Crystal & Symmetry & System & Theory & Remark & Result & experimental value \\
\hline
Ir$_2$Ni$_2$GeSi & P4mm & - & PET-OMat-S (machine-learned potential) & - & E$_f$ -0.32 eV/atom & - \\
Ni$_3$CuPt$_2$ & C2/m & - & HSE06 hybrid DFT & - & density of states within about 0.4 eV of the Fermi energy 0.331 states/eV per atom; spin polarisation in the vicinity of the Fermi level -8.89 %; largest local magnetic moment (spin contribution) 1.184 μB; alloy formation enthalpy from the R$\bar{3}$m parent compounds NiPt and NiCu -28.37 meV atom⁻¹ & - \\
2H-tantalum disulfide & - & -3% biaxial strain parallel to (0001) & DFT-LDA & - & atomic volume 16.9 Å3/atom & unstrained TaS2 (P63/mmc): volume = 19.18 Å³/atom (diffraction) \\
In$_3$Ga$_2$P$_2$Sb$_3$ & C2 & -1.6% biaxial strain parallel to (010) & GW (G0W0 from HSE06) & - & calculated minimum direct energy gap 1.030 eV & - \\
Ga3AlN2P2 & Cmm2 & - & r2SCAN-L & - & atomic volume 15.4 Å3/atom & - \\
RhNiZn$_2$ & P4/mmm & - & PET-OMat-S (machine-learned potential) & - & atomic volume 13.0 Å3/atom & - \\
strontium metavanadate & C2/m & +1.6% biaxial strain parallel to (010) & r2SCAN meta-GGA & - & total (electronic + ionic) dielectric constant 18.9 & - \\
Li$_2$MgCdBiSb & Pmm2 & - & HSE06 hybrid DFT & - & distance from Bi to its farthest first-shell neighbor 2.955 angstrom & - \\
YCoAl5 & P4/mmm & +3% uniaxial strain along [100] & OFR2 & - & atomic volume 17.2 Å3/atom & - \\
MnIr2Ga & P4/mmm & - & PBEsol+SOC & - & magnetization M 0.99 μB/atom & - \\
nitinol & Pmma & at the lattice parameters of TiPd & r2SCAN meta-GGA & - & lowest q = 0 optical phonon frequency ν$_{opt}$ (minus sign if imaginary) 99.02 1/cm & - \\
hcp nickel & P6$_3$/mmc & - & r2SCAN meta-GGA & - & cell length a 2.443 angstrom; unit-cell parameter c 4.077 angstrom; density 9.251 g/cm3; mean NN distance 2.443 angstrom; shortest Ni–neighbor distance in the first coordination shell 2.443 angstrom; distance from Ni to its farthest first-shell neighbor 2.479 angstrom & a = 2.5, c = 4.09 Å (α, hcp); Ni (Fm-3m): density = 8.902 g/cm³ (at STP) \\
SrCa$_3$Te$_2$S$_2$ & Cmmm & - & r2SCAN meta-GGA & - & directional harmonic mean hole mass ⟨1/m$_h$*⟩⁻¹ 0.413 m0; largest normal-mode wavenumber at the simulation cell's Brillouin-zone center 263.5 1/cm; alloy formation enthalpy from the Cmmm parent compounds SrCa$_3$S$_4$ and SrCa$_3$Te$_4$ 100.5 meV atom⁻¹ & - \\
Sc6O & P-31m & at 0.5 GPa & optB88-vdW & - & density of states within about 0.2 eV of the Fermi energy 1.490 states/eV per atom & - \\
BeHgS$_2$ & Cm & - & DFT (PBEsol) & - & lowest q = 0 optical phonon frequency ν$_{opt}$ (minus sign if imaginary) 23.81 1/cm & - \\
SrPdTe & I4$_1$md & - & DFT (PBEsol) & - & bulk modulus B$_0$ 63 GPa & - \\
RbSrRhF$_6$ & P312 & - & HSE06 hybrid DFT & - & E$_f$ -2.77 eV/atom & - \\
NbCu2 & P6/mmm & - & r2SCAN meta-GGA & - & density 8.989 g/cm3; mean NN distance 2.502 angstrom; cell length a 4.259 angstrom; unit-cell parameter c 2.587 angstrom; mean distance between the copper site and the 11 closest atoms 2.656 angstrom & - \\
KIn3F4 & Pm & - & r2SCAN meta-GGA & - & mean separation ⟨d⟩ between indium and its 4 closest neighbors 2.420 angstrom & - \\
In$_3$AlP$_3$As & Pmm2 & - & DFT (PBEsol) & - & E$_f$ -0.27 eV/atom & - \\
Sr$_2$AuP & Fm$\bar{3}$m & - & PET-MAD-S 1.6 (machine-learned potential) & - & atomic volume 26.4 Å3/atom & - \\
BaMg$_2$As$_2$O$_8$ & R$\bar{3}$ & - & evGW@r2SCAN & - & calculated minimum direct energy gap 7.591 eV & - \\
LiCu3 & Pm-3m & +2.4% shear strain between [110] and [001] & vdW-DF2 & doubtful & mean magnitude of the group velocity on the Fermi surface 7.756 10⁵ m/s & - \\
CaInAlGe2 & P3m1 & - & MS0 & doubtful: it includes the strain energy of another functional's geometry & E$_f$ -0.31 eV/atom & - \\